Compound; Symmetry; Case; Method; Result; experimental value
Cs4Na4Po3Te; I4mm, tetragonal; -; r2SCAN; cell volume per atom 43 Å^3/atom; -
double perovskite Sr2AlNbO6; -; under biaxial strain of -0.5% in the (110) plane; r2SCAN; εs 25; unstrained Sr2AlNbO6 (Fm-3m): static permittivity = 18.7 (polycrystal, 90 K, capacitance bridge)